PBEsol+U predicts that CdHgO2 (P63/mmc) has an average volume per atom of 16 Å^3/atom. As measured, CdHgO2 (C2/m) has a volume of 15.04 Å³/atom (diffraction).
DFT-LDA predicts that InGa2SbAs2 (Imm2) has an average volume per atom of 26 Å^3/atom.
vdW-DF-C09 gives SrLa2O4 (C2/m) an average volume per atom of 17 Å^3/atom.
PBEsol+D3(BJ) gives AgLaZnIn2 (I-4m2) an average volume per atom of 22 Å^3/atom.